Relaxed structures from a DFT study of interstitial Mn in SrTiO3 (Pm-3m)

They can include metastable forms and reference structures, such as a clean host or a free molecule. Learned potentials proposed many of the starting structures, and made any amorphous part.

A periodic cell (MnO36Sr12Ti12, charge +3, atomic moments summing to 3.8 μB), relaxed in r2SCAN with forces of up to 0.11 eV/Å left:
61
Lattice="3.9067 7.8133 3.9067 3.9067 3.9067 -7.8133 -3.9067 7.8133 -3.9067" pbc="T T T"
Ti 1.954 9.68 -9.691
Ti 1.954 13.742 -9.704
Sr -0.027 11.731 -7.871
Sr -0.008 7.79 -7.779
Sr 3.866 7.758 -7.806
O 1.897 9.797 -7.842
O 1.97 13.65 -7.839
Sr 3.886 15.656 -7.807
O 3.903 9.673 -5.975
Ti -1.991 9.841 -5.957
Ti 1.934 5.853 -5.872
O 3.907 5.884 -5.879
O 1.937 7.815 -5.89
Ti 1.944 9.806 -5.87
O 2.061 11.725 -5.862
O 5.704 11.72 -5.879
O 0.005 13.538 -5.892
Ti 1.936 13.665 -5.871
Ti 5.801 13.674 -5.902
O 1.818 15.612 -5.878
O 3.871 17.51 -5.91
O -1.892 7.813 -5.764
O 0.007 9.826 -5.831
O 3.872 13.799 -5.848
Sr 7.204 11.687 -3.953
Sr 0.005 3.95 -3.936
O 1.975 5.831 -3.908
O -1.949 5.96 -3.909
Mn -1.968 7.809 -3.916
Sr 0.578 7.833 -3.883
Sr 3.953 7.818 -3.922
O -1.985 9.658 -3.924
O 5.734 9.731 -3.92
O 2.049 9.791 -3.914
Sr -0.014 11.678 -3.934
Sr 3.825 11.703 -3.913
O 1.908 13.688 -3.901
O 5.81 13.692 -3.926
O 1.98 17.539 -3.899
O -2.039 7.804 -2.068
O -1.896 3.918 -2.01
O 2.079 7.802 -1.955
O 0.002 9.667 -2.024
Ti 5.833 9.712 -1.966
O -1.891 11.699 -2.012
Ti 1.913 13.595 -2.036
O 3.88 13.64 -1.954
O 1.868 3.884 -1.917
Ti 1.977 5.848 -1.933
O 0.002 5.931 -1.944
Ti 1.975 9.771 -1.909
O 3.881 9.849 -1.859
O 1.863 11.732 -1.913
O 5.849 11.708 -1.944
O -0.029 13.764 -1.903
O 2.007 5.861 -0.017
Sr 0 7.806 -0.021
Sr 3.872 7.809 -0.002
O 1.871 9.754 -0.004
Ti 1.894 5.845 1.886
O 3.876 9.683 1.924

A periodic cell (MnO36Sr12Ti12, charge +1, atomic moments summing to 2 μB), relaxed in r2SCAN with forces of up to 0.23 eV/Å left:
61
Lattice="3.9067 7.8133 3.9067 3.9067 3.9067 -7.8133 -3.9067 7.8133 -3.9067" pbc="T T T"
O 1.882 11.71 -9.831
Ti 1.934 9.71 -9.732
Ti 1.949 13.709 -9.736
Sr -0.034 11.726 -7.866
Sr 3.866 7.749 -7.821
O -1.886 9.728 -7.803
O 1.865 9.786 -7.842
O 1.983 13.671 -7.834
Sr 3.878 15.657 -7.82
O 3.896 9.67 -6.004
Ti 1.933 5.853 -5.874
O 3.907 5.893 -5.857
O 1.949 7.813 -5.902
Ti 5.797 9.733 -5.918
Ti -1.984 9.81 -5.926
Ti 1.95 9.804 -5.902
O 2.059 11.723 -5.876
O 5.695 11.719 -5.906
O 0.007 13.536 -5.899
Ti 1.932 13.666 -5.883
Ti 5.797 13.685 -5.911
O 1.817 15.617 -5.863
O 3.875 17.497 -5.93
O 1.945 3.896 -5.838
O -1.898 7.813 -5.794
O 0.01 9.832 -5.802
O 3.872 13.803 -5.832
Sr 7.203 11.681 -3.961
Sr 0.006 3.959 -3.925
O 1.979 5.829 -3.908
O -1.918 5.922 -3.909
Mn -1.977 7.811 -3.908
Sr 0.586 7.834 -3.889
Sr 3.942 7.807 -3.92
O -2.013 9.701 -3.926
O 5.697 9.728 -3.915
O 2.088 9.792 -3.909
Sr -0.007 11.676 -3.929
Sr 3.83 11.718 -3.919
O 1.895 13.68 -3.898
O 5.811 13.689 -3.921
Sr 3.89 15.602 -3.87
O -1.885 3.919 -1.979
O 1.862 3.88 -1.95
O 0.005 9.687 -2.031
O -1.893 11.699 -1.981
Ti 1.915 13.627 -2.014
O 3.884 13.629 -1.968
Ti 1.969 5.836 -1.929
O 0.005 5.918 -1.906
O 2.087 7.804 -1.933
Ti 5.818 9.718 -1.949
Ti 1.975 9.784 -1.926
O 1.866 11.736 -1.942
O -0.032 13.748 -1.891
O 3.888 9.856 -1.822
O 2.028 5.828 -0.017
Sr 0.001 7.814 -0.042
Sr 3.874 7.804 0.015
O 1.849 9.786 -0.008
O 3.876 9.691 1.893

A periodic cell (MnO36Sr12Ti12, charge +2, atomic moments summing to 2.9 μB), relaxed in r2SCAN with forces of up to 0.12 eV/Å left:
61
Lattice="3.9067 7.8133 3.9067 3.9067 3.9067 -7.8133 -3.9067 7.8133 -3.9067" pbc="T T T"
O 1.867 11.71 -9.848
Ti 1.952 9.703 -9.719
Ti 1.951 13.714 -9.728
Sr -0.027 11.724 -7.871
Sr -0.008 7.797 -7.778
Sr 3.868 7.755 -7.816
O 1.903 9.797 -7.845
O 1.961 13.658 -7.839
Sr 3.884 15.659 -7.818
O 3.901 9.66 -5.979
Ti 1.934 5.853 -5.871
O 3.901 5.896 -5.879
O 1.935 7.816 -5.903
Ti -1.991 9.818 -5.93
Ti 1.946 9.807 -5.883
O 2.082 11.726 -5.87
O 5.688 11.721 -5.896
O 0.008 13.518 -5.883
Ti 1.935 13.666 -5.871
Ti 5.799 13.683 -5.905
O 3.87 13.818 -5.856
O 1.798 15.61 -5.871
O 3.863 17.491 -5.896
O 1.945 3.893 -5.838
O -1.891 7.812 -5.796
O 0.016 9.846 -5.844
Sr 7.204 11.689 -3.959
Sr 0.003 3.953 -3.926
O 1.99 5.827 -3.907
O -1.956 5.927 -3.908
Mn -1.969 7.808 -3.915
Sr 0.58 7.832 -3.878
Sr 3.951 7.81 -3.927
O -1.978 9.69 -3.925
O 5.727 9.719 -3.919
O 2.057 9.803 -3.915
Sr -0.014 11.676 -3.924
Sr 3.828 11.712 -3.907
O 1.917 13.679 -3.901
O 5.796 13.696 -3.927
O 1.975 17.538 -3.896
O -1.888 3.922 -1.995
O 0.011 9.676 -2.007
Ti 5.83 9.714 -1.952
O -1.888 11.695 -2.001
Ti 1.916 13.623 -2.013
O 3.886 13.627 -1.953
O 1.861 3.88 -1.933
Ti 1.977 5.838 -1.931
O 0.011 5.925 -1.94
O 2.095 7.801 -1.938
Ti 1.976 9.781 -1.914
O 3.883 9.863 -1.855
O 1.862 11.735 -1.925
O -0.038 13.755 -1.92
O 2.003 5.847 -0.017
Sr -0.004 7.807 -0.034
Sr 3.875 7.808 0.01
O 1.876 9.768 -0.003
Ti 1.893 5.833 1.891
O 3.868 9.689 1.919

A periodic cell (MnO36Sr12Ti12, charge +5), relaxed in r2SCAN with forces of up to 0.12 eV/Å left:
61
Lattice="3.9067 7.8133 3.9067 3.9067 3.9067 -7.8133 -3.9067 7.8133 -3.9067" pbc="T T T"
Ti 1.965 13.789 -9.663
Ti 1.951 9.64 -9.645
Sr 3.856 7.781 -7.799
O 1.887 9.817 -7.834
Sr -0.041 11.74 -7.848
O 1.951 13.631 -7.84
Sr 3.875 15.636 -7.796
O 3.9 9.702 -5.957
Ti -1.987 9.882 -6.004
O 3.933 5.837 -5.916
Ti 1.934 5.853 -5.871
O 1.973 7.812 -5.898
O 2.011 11.723 -5.855
O 5.724 11.719 -5.901
O 0.003 13.572 -5.87
Ti 1.935 13.667 -5.871
Ti 5.79 13.659 -5.902
O 3.874 13.764 -5.87
O 1.867 15.613 -5.886
O 3.906 17.562 -5.942
O -0.027 9.774 -5.799
Ti 1.956 9.806 -5.846
O -1.903 7.808 -5.641
Sr 0.015 3.927 -3.942
O 2.001 5.822 -3.909
O -1.949 6.083 -3.913
Mn -1.969 7.809 -3.917
Sr 0.592 7.825 -3.888
Sr 3.94 7.828 -3.909
O -1.986 9.534 -3.922
O 5.744 9.718 -3.927
O 2.039 9.805 -3.906
Sr -0.003 11.698 -3.944
Sr 3.838 11.693 -3.925
Sr 7.194 11.696 -3.947
O 1.926 13.704 -3.901
O 5.783 13.699 -3.924
Sr 3.913 15.593 -3.894
O 1.991 17.519 -3.908
O -2.029 7.808 -2.193
Ti 1.905 13.547 -2.079
O -1.9 3.918 -2.015
O -0.031 5.945 -1.974
O -0.028 9.668 -2.025
Ti 5.821 9.714 -1.989
O -1.903 11.7 -2.031
O 1.871 3.884 -1.912
Ti 1.987 5.863 -1.932
O 2.06 7.803 -1.932
Ti 1.98 9.754 -1.905
O 3.883 9.821 -1.877
O 1.873 11.729 -1.895
O 5.811 11.712 -1.937
O 3.852 13.686 -1.917
O 0 13.762 -1.902
O 1.983 5.85 -0.017
Sr 0.012 7.807 0.001
Sr 3.861 7.808 -0.023
O 1.894 9.765 -0.003
Ti 1.889 5.862 1.884
O 3.91 9.67 1.953

A periodic cell (MnO36Sr12Ti12, charge +5, atomic moments summing to 2.1 μB), relaxed in r2SCAN with forces of up to 0.32 eV/Å left:
61
Lattice="3.9067 7.8133 3.9067 3.9067 3.9067 -7.8133 -3.9067 7.8133 -3.9067" pbc="T T T"
Ti 1.951 9.688 -9.674
Ti 1.966 13.769 -9.681
Sr -0.019 11.751 -7.852
Sr -0.014 7.803 -7.785
Sr 3.881 7.789 -7.807
O 1.925 9.816 -7.831
O 1.927 13.66 -7.832
Sr 3.889 15.67 -7.804
Ti -1.987 9.864 -5.962
Ti 1.937 5.873 -5.869
O 3.908 5.861 -5.914
O 1.979 7.827 -5.883
O 3.897 9.728 -5.926
Ti 1.962 9.824 -5.858
O 2.002 11.738 -5.853
O 5.737 11.732 -5.888
Ti 1.936 13.688 -5.864
Ti 5.794 13.689 -5.903
O 3.877 13.76 -5.886
O 1.887 15.627 -5.874
O 3.888 17.572 -5.884
O -0.019 5.879 -5.813
O 0.003 9.793 -5.842
O 0.008 13.609 -5.842
O -1.912 7.824 -5.735
Sr -0.005 3.953 -3.925
O 2.012 5.853 -3.902
O -1.973 5.999 -3.902
Mn -1.967 7.825 -3.907
Sr 0.557 7.842 -3.881
Sr 3.955 7.849 -3.902
O -1.948 9.651 -3.916
O 5.772 9.744 -3.914
O 2.019 9.809 -3.903
Sr -0.014 11.7 -3.928
Sr 3.827 11.71 -3.921
Sr 7.23 11.712 -3.947
O 1.957 13.707 -3.895
O 5.779 13.701 -3.916
O 1.963 17.548 -3.896
O -2.008 7.824 -2.079
O -1.934 3.934 -1.99
O -0.005 5.922 -1.978
O -0.001 9.723 -1.977
Ti 5.816 9.737 -1.967
O -1.934 11.713 -2.004
Ti 1.906 13.602 -2.047
O 1.916 3.899 -1.923
Ti 1.983 5.864 -1.926
O 2.051 7.823 -1.933
Ti 1.97 9.783 -1.904
O 3.895 9.825 -1.893
O 5.818 11.724 -1.934
O 1.915 11.751 -1.907
O -0.018 13.743 -1.934
O 1.952 5.867 -0.011
Sr 0.004 7.828 -0.016
Sr 3.871 7.821 0.002
O 1.936 9.782 0.006
Ti 1.901 5.866 1.891
O 3.894 9.723 1.974

A periodic cell (MnO36Sr12Ti12, charge +5, atomic moments summing to 3.8 μB), relaxed in r2SCAN with forces of up to 0.29 eV/Å left:
61
Lattice="3.9067 7.8133 3.9067 3.9067 3.9067 -7.8133 -3.9067 7.8133 -3.9067" pbc="T T T"
Ti 1.951 9.687 -9.687
Ti 1.953 13.773 -9.697
Sr -0.01 7.809 -7.788
Sr 3.877 7.786 -7.81
O 1.945 9.821 -7.834
Sr -0.023 11.746 -7.847
O 1.932 13.655 -7.831
Sr 3.893 15.673 -7.801
O 3.908 5.842 -5.904
Ti 1.937 5.872 -5.867
O 1.991 7.826 -5.885
O 3.899 9.743 -5.915
O 0.008 9.778 -5.857
Ti 1.946 9.822 -5.877
Ti -1.987 9.867 -5.948
O 5.752 11.732 -5.891
Ti 1.937 13.685 -5.864
O 3.879 13.745 -5.889
Ti 5.811 13.685 -5.893
O 1.899 15.63 -5.88
O 3.881 17.59 -5.869
O -0.02 5.899 -5.821
O 1.988 11.737 -5.847
O 0.007 13.625 -5.839
O -1.93 7.825 -5.731
Sr -0.001 3.956 -3.92
O 2.011 5.856 -3.9
O -1.991 5.973 -3.906
Mn -1.968 7.825 -3.908
Sr 0.556 7.841 -3.89
Sr 3.957 7.843 -3.9
O -1.936 9.676 -3.912
O 5.776 9.748 -3.918
O 2.015 9.806 -3.902
Sr -0.015 11.696 -3.93
Sr 3.828 11.713 -3.923
Sr 7.231 11.714 -3.934
O 1.952 13.713 -3.896
O 5.78 13.698 -3.92
O 1.941 17.545 -3.893
O -1.991 7.824 -2.086
O -1.944 3.935 -1.986
O 0.003 5.915 -1.973
O 0.002 9.737 -1.965
Ti 1.92 13.596 -2.031
O 1.925 3.9 -1.927
Ti 1.967 5.869 -1.933
O 2.038 7.823 -1.931
Ti 5.834 9.735 -1.947
Ti 1.972 9.779 -1.907
O 3.893 9.811 -1.905
O 1.928 11.748 -1.918
O 5.803 11.727 -1.933
O -0.022 13.728 -1.948
O 1.959 5.861 -0.008
Sr -0.001 7.827 -0.018
Sr 3.878 7.821 0.006
O 1.929 9.788 0.001
O 1.959 3.901 1.912
Ti 1.903 5.869 1.896
O 3.885 9.732 1.966

A periodic cell (MnO36Sr12Ti12, charge +4, atomic moments summing to 1 μB), relaxed in r2SCAN with forces of up to 0.36 eV/Å left:
61
Lattice="3.9067 7.8133 3.9067 3.9067 3.9067 -7.8133 -3.9067 7.8133 -3.9067" pbc="T T T"
Ti 1.954 9.66 -9.666
Ti 1.963 13.763 -9.683
Sr -0.032 11.734 -7.858
Sr 3.864 7.774 -7.803
O 1.894 9.813 -7.836
O 1.956 13.635 -7.839
Sr 3.88 15.642 -7.804
O 3.901 9.689 -5.962
Ti -1.991 9.862 -5.982
Ti 1.934 5.853 -5.871
O 3.921 5.854 -5.906
O 1.957 7.814 -5.892
Ti 1.95 9.807 -5.859
O 2.035 11.725 -5.854
O 5.713 11.72 -5.893
O 0.003 13.555 -5.875
Ti 1.935 13.666 -5.87
Ti 5.794 13.669 -5.903
O 3.874 13.782 -5.864
O 1.845 15.612 -5.886
O 3.887 17.532 -5.922
O -0.008 9.803 -5.819
O -1.904 7.812 -5.699
Sr 7.21 11.688 -3.955
Sr 0.008 3.935 -3.939
O 1.992 5.829 -3.908
O -1.96 6.027 -3.909
Mn -1.969 7.808 -3.918
Sr 0.568 7.832 -3.88
Sr 3.95 7.822 -3.917
O -1.975 9.589 -3.926
O 5.742 9.724 -3.925
O 2.041 9.798 -3.908
Sr -0.009 11.692 -3.937
Sr 3.83 11.7 -3.917
O 1.922 13.701 -3.901
O 5.793 13.694 -3.925
Sr 3.904 15.6 -3.883
O 1.984 17.523 -3.905
O -2.028 7.804 -2.137
Ti 1.907 13.574 -2.058
O -1.9 3.919 -2.012
O -0.015 5.933 -1.96
O -0.01 9.674 -2.015
Ti 5.827 9.713 -1.977
O -1.901 11.696 -2.025
O 1.871 3.883 -1.915
Ti 1.982 5.853 -1.932
O 2.07 7.803 -1.941
Ti 1.979 9.766 -1.905
O 3.884 9.834 -1.872
O 1.873 11.734 -1.901
O 5.828 11.709 -1.941
O 3.866 13.668 -1.927
O -0.017 13.757 -1.912
O 1.987 5.854 -0.018
Sr 0.006 7.808 -0.008
Sr 3.866 7.808 -0.015
O 1.891 9.761 -0.002
Ti 1.891 5.85 1.884
O 3.893 9.681 1.939

A periodic cell (MnO36Sr12Ti12, charge +4, atomic moments summing to 2.9 μB), relaxed in r2SCAN with forces of up to 0.25 eV/Å left:
61
Lattice="3.9067 7.8133 3.9067 3.9067 3.9067 -7.8133 -3.9067 7.8133 -3.9067" pbc="T T T"
Ti 1.954 9.679 -9.692
Ti 1.963 13.751 -9.697
Sr -0.022 11.727 -7.858
Sr 3.879 7.762 -7.819
O 1.907 9.802 -7.844
O 1.954 13.64 -7.837
Sr 3.884 15.658 -7.811
O 3.895 9.691 -5.955
Ti -1.992 9.843 -5.957
Ti 1.935 5.853 -5.871
O 3.902 5.87 -5.884
O 1.96 7.812 -5.893
Ti 1.946 9.807 -5.873
O 2.028 11.724 -5.859
O 5.712 11.717 -5.888
O 0.003 13.567 -5.872
Ti 1.935 13.666 -5.87
Ti 5.802 13.673 -5.904
O 3.874 13.769 -5.868
O 1.851 15.611 -5.881
O 3.873 17.539 -5.909
O -1.894 7.804 -5.751
O 0.006 9.796 -5.833
Sr 7.222 11.695 -3.954
Sr -0.008 3.947 -3.923
O 1.99 5.834 -3.908
O -1.958 5.963 -3.916
Mn -1.969 7.81 -3.917
Sr 0.559 7.825 -3.882
Sr 3.961 7.823 -3.915
O -1.977 9.656 -3.918
O 5.744 9.739 -3.919
O 2.04 9.783 -3.914
Sr -0.013 11.676 -3.931
Sr 3.82 11.698 -3.918
O 1.925 13.696 -3.903
O 5.796 13.689 -3.926
Sr 3.894 15.607 -3.883
O 1.971 17.534 -3.898
O -2.038 7.813 -2.082
O -1.92 3.919 -2
O -0.006 5.93 -1.96
O -0.001 9.683 -2.004
Ti 5.83 9.713 -1.963
O -1.915 11.7 -2.009
Ti 1.907 13.586 -2.043
O 1.891 3.882 -1.928
Ti 1.973 5.848 -1.931
O 2.07 7.805 -1.946
Ti 1.975 9.769 -1.909
O 3.888 9.83 -1.879
O 1.887 11.73 -1.918
O 5.826 11.709 -1.939
O -0.026 13.748 -1.923
O 3.885 13.653 -1.949
O 1.986 5.856 -0.015
Sr -0.001 7.805 -0.025
Sr 3.873 7.81 0.003
O 1.892 9.759 -0.004
Ti 1.895 5.846 1.888
O 3.884 9.685 1.938

A periodic cell (MnO36Sr12Ti12, charge +4, atomic moments summing to 4.7 μB), relaxed in r2SCAN with forces of up to 0.13 eV/Å left:
61
Lattice="3.9067 7.8133 3.9067 3.9067 3.9067 -7.8133 -3.9067 7.8133 -3.9067" pbc="T T T"
Ti 1.952 9.683 -9.692
Ti 1.954 13.739 -9.704
Sr -0.028 11.732 -7.864
Sr 3.871 7.763 -7.809
O 1.917 9.803 -7.841
O 1.95 13.643 -7.839
Sr 3.886 15.658 -7.812
O 3.895 9.703 -5.952
Ti -1.991 9.838 -5.956
Ti 1.935 5.853 -5.872
O 3.897 5.867 -5.895
O 1.954 7.818 -5.891
Ti 1.941 9.805 -5.874
O 2.028 11.727 -5.857
O 5.721 11.718 -5.891
O 0.006 13.571 -5.872
Ti 1.935 13.667 -5.871
Ti 5.807 13.678 -5.902
O 3.871 13.765 -5.869
O 1.851 15.609 -5.884
O 3.868 17.525 -5.894
O -1.904 7.812 -5.765
O 0.01 9.811 -5.846
Sr 7.204 11.693 -3.952
Sr 0 3.945 -3.933
O 1.99 5.835 -3.907
O -1.966 5.957 -3.911
Mn -1.968 7.809 -3.916
Sr 0.578 7.828 -3.885
Sr 3.959 7.824 -3.919
O -1.969 9.66 -3.923
O 5.751 9.733 -3.924
O 2.033 9.789 -3.91
Sr -0.015 11.677 -3.929
Sr 3.82 11.698 -3.916
O 1.928 13.694 -3.901
O 5.794 13.687 -3.927
Sr 3.899 15.602 -3.877
O 1.961 17.533 -3.9
O -2.027 7.805 -2.066
O 0.004 5.913 -1.959
O 0.001 9.692 -2.003
Ti 5.836 9.716 -1.961
O -1.926 11.698 -2.008
Ti 1.915 13.597 -2.037
O 1.896 3.883 -1.923
Ti 1.968 5.843 -1.933
O 2.063 7.804 -1.943
Ti 1.971 9.771 -1.911
O 3.889 9.819 -1.881
O 1.898 11.732 -1.918
O 5.831 11.705 -1.943
O -0.029 13.738 -1.924
O 3.889 13.656 -1.938
O 1.985 5.852 -0.016
Sr 0.003 7.809 -0.023
Sr 3.868 7.806 0
O 1.893 9.762 -0.005
Ti 1.899 5.844 1.888
O 3.875 9.701 1.938
O 1.983 11.732 1.902

A periodic cell (MnO36Sr12Ti12, charge +7), relaxed in r2SCAN with forces of up to 0.44 eV/Å left:
61
Lattice="3.9067 7.8133 3.9067 3.9067 3.9067 -7.8133 -3.9067 7.8133 -3.9067" pbc="T T T"
O 2.035 7.794 -9.678
O -0.019 9.732 -9.714
O 1.924 15.584 -9.636
Ti 2.14 13.79 -9.476
O 2.003 9.96 -7.871
Sr -0.001 11.707 -7.872
Sr 3.827 7.985 -7.819
Sr 3.952 11.667 -7.755
O 1.777 13.485 -7.777
Sr 3.951 15.605 -7.717
O 4.122 5.753 -6.504
O 0.004 9.67 -6.056
Ti -1.798 9.888 -6.111
Ti 1.836 5.84 -5.9
O 2.054 7.779 -5.933
O 3.895 9.767 -5.862
O 3.927 13.661 -5.95
O 1.967 15.565 -5.931
O 1.95 3.866 -5.78
O -0.008 5.934 -5.756
Ti 1.99 9.803 -5.841
Ti 5.742 13.595 -5.849
Ti 1.892 13.669 -5.752
O 1.964 11.713 -5.722
O 0.003 13.638 -5.739
O -2.028 7.974 -5.169
Sr 3.953 15.588 -3.951
O 2.142 5.897 -3.944
Sr 0.227 7.762 -3.907
Sr 3.88 7.851 -3.88
Mn -2.632 9.048 -3.885
O 1.874 9.728 -3.882
O 5.738 9.659 -3.894
O -1.48 10.16 -3.902
Sr 7.323 11.255 -3.891
Sr 3.846 11.66 -3.892
Sr 0.164 11.869 -3.863
O 5.715 13.561 -3.902
O 2.015 13.822 -3.823
O -2.007 7.983 -2.582
O 1.896 3.873 -2.147
Ti -1.943 5.753 -1.951
O 0.003 5.929 -2.044
Ti 1.966 5.882 -2.007
O 3.885 9.748 -1.993
Ti 5.794 9.654 -1.957
O 1.964 11.733 -1.964
O -0.007 13.672 -1.97
O 1.977 7.798 -1.887
Ti 2.021 9.722 -1.907
Ti 1.902 13.581 -1.877
O 0.031 9.71 -1.7
O 0.213 1.864 -1.254
O 1.906 5.731 -0.008
Sr 3.818 7.725 -0.005
O 5.652 9.504 0.015
Sr 3.899 11.741 -0.045
O 1.879 13.522 0.022
O 2.167 9.798 0.081
Ti 1.89 5.809 1.868
O 1.966 7.772 1.911

A periodic cell (MnO36Sr12Ti12, charge +7, atomic moments summing to 3.8 μB), relaxed in r2SCAN with forces of up to 0.25 eV/Å left:
61
Lattice="3.9067 7.8133 3.9067 3.9067 3.9067 -7.8133 -3.9067 7.8133 -3.9067" pbc="T T T"
Ti 1.96 9.669 -9.669
Ti 1.967 13.773 -9.678
Sr -0.014 11.735 -7.853
Sr 0.013 7.8 -7.781
Sr 3.89 7.779 -7.805
O 1.945 9.811 -7.83
O 1.943 13.645 -7.829
Sr 3.903 15.658 -7.81
Ti -1.96 9.866 -5.965
O 3.926 5.806 -5.918
Ti 1.953 5.862 -5.863
O 2.025 7.819 -5.88
Ti 1.966 9.794 -5.867
O 3.901 9.776 -5.909
O 1.971 11.732 -5.859
O 5.768 11.726 -5.892
Ti 1.954 13.674 -5.864
O 3.887 13.711 -5.892
O 1.936 15.616 -5.87
O 3.899 17.595 -5.894
O -0.017 5.916 -5.811
O 0.01 9.754 -5.834
O 0.022 13.638 -5.835
O -1.955 7.811 -5.724
Sr 0.018 3.942 -3.923
O 2.032 5.841 -3.904
O -1.975 5.997 -3.907
Mn -1.953 7.814 -3.911
Sr 0.582 7.825 -3.891
Sr 3.974 7.827 -3.908
O -1.928 9.631 -3.914
O 5.781 9.738 -3.921
O 2.033 9.797 -3.901
Sr 0.006 11.691 -3.917
Sr 3.834 11.707 -3.913
Sr 7.238 11.71 -3.931
O 1.965 13.705 -3.899
O 5.783 13.693 -3.917
O 1.964 17.537 -3.898
O -1.947 7.817 -2.099
Ti 1.94 13.575 -2.05
O 0.003 5.886 -1.981
O 0.016 9.744 -1.971
Ti 5.847 9.741 -1.954
O 1.967 3.895 -1.916
Ti 1.972 5.856 -1.934
O 2.047 7.809 -1.927
Ti 1.979 9.77 -1.904
O 3.914 9.759 -1.912
O 1.967 11.735 -1.901
O 5.79 11.717 -1.944
O -0.014 13.697 -1.943
O 1.956 5.849 -0.008
Sr 0.026 7.817 -0.019
Sr 3.88 7.813 0.013
O 1.954 9.78 0
O 1.942 3.894 1.894
Ti 1.928 5.858 1.896
Ti 1.934 9.772 1.926
O 1.943 11.734 1.909
O 3.906 9.743 1.974

A periodic cell (MnO36Sr12Ti12, charge +6, atomic moments summing to 1.1 μB), relaxed in r2SCAN with forces of up to 0.18 eV/Å left:
61
Lattice="3.9067 7.8133 3.9067 3.9067 3.9067 -7.8133 -3.9067 7.8133 -3.9067" pbc="T T T"
O 2.019 7.797 -9.647
O 1.917 15.583 -9.647
Ti 2.155 13.757 -9.498
O 1.998 9.948 -7.862
Sr 0.015 11.718 -7.899
Sr 3.841 7.951 -7.838
Sr 3.954 11.672 -7.752
O 1.799 13.502 -7.775
Sr 3.951 15.597 -7.707
O 4.101 5.726 -6.461
Ti -1.825 9.908 -6.082
O 0.009 9.673 -6.036
O 3.928 13.667 -5.96
Ti 1.833 5.84 -5.924
O 2.052 7.769 -5.933
O 3.89 9.761 -5.878
O 1.96 15.574 -5.923
O 1.941 3.872 -5.776
Ti 1.976 9.8 -5.847
Ti 5.768 13.615 -5.831
O 3.88 17.555 -5.814
O -0.015 5.937 -5.739
O 1.97 11.713 -5.723
O 0.011 13.654 -5.744
Ti 1.906 13.668 -5.744
O -2.049 7.945 -5.221
O 2.147 5.918 -3.962
Sr 3.944 15.595 -3.95
Sr 0.186 7.771 -3.895
Sr 3.893 7.85 -3.886
Mn -2.671 9.003 -3.882
O 1.89 9.71 -3.897
O 5.722 9.668 -3.894
O -1.48 10.147 -3.902
Sr 7.302 11.242 -3.9
Sr 3.835 11.668 -3.887
Sr 0.152 11.863 -3.86
O 5.67 13.542 -3.898
O 2.015 13.825 -3.828
O -1.95 7.97 -2.471
O 1.934 3.913 -2.184
Ti -1.943 5.784 -1.968
O 0.009 5.907 -2.043
Ti 1.972 5.883 -2
O 3.893 9.74 -1.979
O 1.976 11.726 -2.001
O -0.018 13.656 -1.962
O 1.977 7.802 -1.901
Ti 2.018 9.739 -1.899
Ti 5.794 9.651 -1.946
Ti 1.909 13.592 -1.848
O 0.067 9.745 -1.673
O 0.206 1.905 -1.364
O 1.912 5.739 -0.02
Sr 3.84 7.741 0.021
O 5.686 9.533 0.012
Sr 3.891 11.746 -0.037
O 1.865 13.463 0.026
O 2.178 9.803 0.086
Ti 1.881 5.795 1.857
O 1.958 7.767 1.912

A periodic cell (MnO36Sr12Ti12, charge +6, atomic moments summing to 4.6 μB), relaxed in r2SCAN with forces of up to 0.29 eV/Å left:
61
Lattice="3.9067 7.8133 3.9067 3.9067 3.9067 -7.8133 -3.9067 7.8133 -3.9067" pbc="T T T"
Ti 1.947 9.663 -9.695
Ti 1.949 13.766 -9.702
Sr -0.034 11.728 -7.854
Sr 0 7.793 -7.793
Sr 3.88 7.763 -7.816
O 1.935 9.807 -7.846
O 1.93 13.64 -7.839
Sr 3.898 15.662 -7.814
Ti -1.982 9.859 -5.953
O 3.902 5.807 -5.906
Ti 1.937 5.854 -5.871
O 1.999 7.812 -5.893
O 0.006 9.753 -5.861
Ti 1.945 9.79 -5.883
O 3.888 9.756 -5.923
O 1.968 11.726 -5.86
O 5.751 11.72 -5.899
Ti 1.937 13.667 -5.87
O 3.869 13.713 -5.896
O 1.909 15.61 -5.88
O 3.871 17.583 -5.88
O -0.025 5.901 -5.834
O 0.008 13.623 -5.845
O -1.955 7.806 -5.731
Sr -0.006 3.946 -3.926
O 2.005 5.84 -3.905
O -1.992 5.961 -3.916
Mn -1.97 7.809 -3.917
Sr 0.557 7.819 -3.899
Sr 3.956 7.825 -3.918
O -1.944 9.658 -3.917
O 5.77 9.734 -3.924
O 2.013 9.788 -3.91
Sr -0.024 11.672 -3.927
Sr 3.824 11.696 -3.917
Sr 7.227 11.701 -3.936
O 1.945 13.697 -3.901
O 5.778 13.681 -3.929
O 1.941 17.529 -3.895
O -1.98 7.811 -2.102
O -0.005 5.892 -1.974
O -0.002 9.725 -1.97
Ti 5.835 9.731 -1.952
Ti 1.924 13.571 -2.038
O -0.028 13.704 -1.957
O 1.941 3.891 -1.927
Ti 1.957 5.848 -1.937
O 2.032 7.803 -1.935
Ti 1.967 9.764 -1.913
O 3.895 9.766 -1.911
O 1.941 11.724 -1.92
O 5.784 11.71 -1.942
O 1.954 5.847 -0.013
Sr 0.006 7.806 -0.02
Sr 3.868 7.81 -0.001
O 1.923 9.768 -0.008
O 1.935 3.892 1.9
Ti 1.907 5.851 1.891
Ti 1.916 9.767 1.915
O 1.936 11.725 1.906
O 3.882 9.724 1.953
